Simulation summary

We ran GGA-PBEsol on IrRuNa4O6 in #5 (external pressure of 4 GPa) and found that its lattice constant a is 5.372 Å, its lattice constant b is 9.297 Å, its lattice constant c is 5.499 Å, its density is 6.166 g/cm³, its mean distance to the nearest neighbour is 2.088 Å and its shortest distance from Ir to its first shell of neighbours is 2.034 Å.
We ran GGA-PBE on cubic ZnS and found that its energy relative to the P63mc structure is 0.04 meV/atom.
When Zr3Si3N8 in C2 is calculated with GGA-PBEsol (remark: doubtful), the hole mass (harmonic mean over directions) is 1.435 m_e.
We ran MACE-MPA-0 (machine-learned potential) on NbTaK2Se6 in #25 and found that its formation energy is -0.8 eV/atom.
We ran GLLB-SC on ordered In0.125Al0.875N in #65 (remark: doubtful) and found that its hole mass (harmonic mean over directions) is 0.887 m_e.
When CuBr2 in #12 (-1.6% equibiaxial strain in (001)) is calculated with r²SCAN+D3(BJ), the lattice constant a is 7.063 Å, the lattice constant b is 3.404 Å, the lattice constant c is 6.865 Å, the density is 5.128 g/cm³, the mean distance to the nearest neighbour is 2.401 Å and the shortest distance from Br to its first shell of neighbours is 2.401 Å. Measurements on CuBr2 (monoclinic layered, quasi-1D chains, C2/m) find a = 7.2, b = 3.5, c = 7 Å (298 K, powder XRD, on the paper's own axes). Measurements on unstrained CuBr2 (monoclinic, C2/m) find a density of 4.77 g/cm³ (298 K).
We ran MACE-MPA-0 (machine-learned potential) on ZnCdEuP2 in #156 and found that its elastic constant C44 is 29.20 GPa.
When purple gold (Al2Au) is calculated with GGA-PBE, the bulk modulus is 107 GPa.
We ran PET-MAD-S 1.6+D3(BJ) (machine-learned potential) on Ti2SrPbO6 in #225 (-2% strain applied along the [001] axis) and found that its volume is 12 Å³/atom.
When MnPS3 in #12 (+2% biaxial strain in (001), no Poisson relaxation) is calculated with rev-vdW-DF2, the largest spin moment on one atom is 4.195 μB, the energy relative to the unstrained cell is 6.080 meV/atom and the mean in-plane stress, positive in tension is 2.501 GPa. In experiments on unstrained MnPS3 (C2/m), the ordered moment is 4.43 μB (for Mn, by neutron diffraction).
We ran GGA-PBEsol on Mn3Ge in Pm-3n (+2% uniaxial strain along [001]) and found that its volume is 11 Å³/atom.
When 10H-SiC in P3m1 (+3.6% uniaxial strain along [1-100], other dimensions held) is calculated with GFN1-xTB (tight binding), the mean electron effective mass is 0.62 m_e. Experiment gives unstrained SiC (phase not stated) an electron mass of 0.6 m_e.
We ran GGA-PBEsol on CdGeCS in Pmm2 (on the lattice of ZnGeCS) and found that its lowest optical phonon at the zone centre (negative if imaginary) is 77.63 cm⁻¹.
When GeSiCSn in #156 is calculated with GGA-PBEsol, the volume is 18 Å³/atom.
We ran GGA-PBE on Zn6CdO7 in #44 (in the MgZn6O7 lattice) and found that its mean electron effective mass is 0.09 m_e.
We ran GW (G₀W₀@PBEsol) on rock-salt LiF and found that its calculated band gap is 13.7 eV. When it is measured, the band gap is 14.2 eV.
We ran LDA on VMo2WS8 in #187 and found that its density of states within about 0.4 eV of the Fermi level is 0.209 states/eV per atom and its largest spin moment on one atom is 0.013 μB.
When ordered Si0.5Sn0.5 in #225 is calculated with GFN1-xTB (tight binding), the energy relative to the P-3m1 structure is -88.53 meV/atom.
When SnZnLi2S4 in #121 (+1.5% strain applied along the [100] axis) is calculated with LDA, the energy relative to the unstrained cell is 0.430 meV/atom and the uniaxial stress, positive in tension is 0.466 GPa.
When LaSi in Cmcm is calculated with r²SCAN, the density is 5.355 g/cm³, the mean distance to the nearest neighbour is 2.833 Å, the lattice constant a is 4.596 Å, the lattice constant b is 11.29 Å, the lattice constant c is 3.990 Å and the mean distance from the La site to its 7 nearest neighbours is 3.212 Å. In the lab, LaSi (Pnma) shows a density of 5.43 g/cm³ (X-ray).
We ran r²SCAN on TiZrGe2Si2 in #5 (+2% equibiaxial strain in (001)) and found that its volume is 17 Å³/atom.
When CdS in #186 is calculated with HSE06@PBE, the calculated smallest direct gap is 1.936 eV. Measurements on CdS (sphalerite, F-43m) find a band gap of 2.42 eV (298 K).
We ran HSE06@PBE on a two-dimensional (2D) nanosheet of GeS (in-plane strain: -1.5%, biaxial) and found that its ionization energy is 5.2 eV.
We ran PET-OMAD-S (machine-learned potential) on InCaAs in #189 (in the CaAgAs lattice) (remark: without LO-TO splitting) and found that its highest zone-center phonon frequency is 232 cm-1.